First-principles data

YDS (Y₂Si₂O₇) (space group Fd3̄m), uniaxial strain ε = -0.5% along [110]
functional: DFT-PBEsol
strain energy per atom: 0.295 meV per atom
stress along the uniaxial loading direction (positive for tension): -1.769 GPa

Li₅SbO₅ (space group C2/m)
functional: DFT (r2SCAN)
formation energy from the elements: -2.11 eV atom⁻¹

CS₁₄ (space group R3̄m), pressurized to 4.5 GPa
functional: r2SCAN+D3(BJ)
cell parameter a: 9.994 Å
lattice parameter c: 10.83 Å
mass density: 2.450 g/cm^3
mean nearest-neighbour distance: 1.946 Å
minimum first-shell coordination distance d_min of C: 1.550 Å
distance from carbon to the furthest atom in its first coordination sphere: 1.550 Å
lab value: CS14 (R-3m) at ambient pressure: a = 10.668, c = 11.551 Å (diffraction)

Pb₃SSeTe (space group Imm2)
functional: hybrid DFT (HSE06)
calculated band gap: 0.77 eV

C14H8Fe2N6O4S4 (space group P-1), at 2 GPa
functional: rVV10
calculated band gap: 0.80 eV

HfZr2VTe8 (space group P2/m)
functional: rVV10
remark: without LO-TO splitting
top zone-centre optical mode: 214 cm^-1

L12 Pd₃Sn
functional: PET-OMat-S (machine-learned potential)
longitudinal sound velocity vl (polycrystalline): 4.473 km s⁻¹
speed of sound (shear waves, polycrystal): 2.258 km s⁻¹
elastic Debye temperature θD: 296.2 K

LaPtPd₂Ga₂ (space group Cmmm), ε_biax = -1.2% in the (010) plane
functional: DFT-PBEsol
average volume per atom: 17.6 Å³ per atom

CoGaGe (space group Pnma), ε_biax = -0.75% in the (001) plane
functional: DFT (r2SCAN)
calculated band gap: 0.00 eV

PbHg₂ZnSe₄ (space group Pm)
functional: SevenNet-l3i5 (machine-learned potential)
incompressibility: 38 GPa

Cu₂HgSnS₄ (space group Fmm2)
functional: DFT-PBEsol
average volume per atom: 20.9 Å³ per atom

Ni₁₀HgAu (space group C2/m), shear strain of +4.5% between the [010] and [100] directions
functional: HSE12s
remark: doubtful: the cells may be in different spin or electronic states, so their differences needn't come from the stated change
N(E) within ~0.4 eV of EF: 0.213 states/eV per atom
spin polarization near the Fermi level: -0.15 %
highest spin moment of any atom: 0.951 μB

carbon ditelluride (CTe₂) (space group Ibam)
functional: r2SCAN+D3(BJ)
incompressibility: 7 GPa

C₁₄H₂₄N₂NiO₁₅P₄ (space group C2/c), pressurized to 0.5 GPa
functional: rVV10
highest spin moment of any atom: 1.591 μB

rhombohedral perovskite potassium niobium oxide
functional: r2SCAN+D3(BJ)-ATM
average volume per atom: 12.9 Å³ per atom
lab value: KNbO3 (P4mm): volume 12.98 Å³/atom (diffraction)

Ta₇Ni (space group Im3̄m), ε_biax = +0.75% in the (110) plane
functional: DFT-PBEsol
N(E) within ~0.2 eV of EF: 0.997 states/eV per atom
strain energy per atom: 1.559 meV per atom
mean in-plane normal stress in the tension-positive convention: 1.890 GPa